Compound & Space group & Case & observed & Functional & Remark & Result \\
\hline
H-phase Ti₂CS & - & under an applied pressure of 10 GPa & - & PBEsol & - & DOS near EF (about ±0.2 eV) 0.228 states/eV per atom \\
NiGa2 & P-3m1 & - & - & MACE-MPA-0 (machine-learned potential) & without LO-TO splitting & top zone-centre optical mode 205 cm⁻¹ \\
tetragonal ordered Mg₀.₅Zn₀.₅Te & P4̄m2, tetragonal & -3% biaxial strain parallel to (001) & - & PBEsol & - & atomic volume 30 A^3/atom \\
α-CsCl & Pm-3m & at 1.5 GPa & CsCl (Pm-3m) at ambient pressure: band gap 8.3 eV & PBEsol & - & calculated minimum direct band gap 5.109 eV \\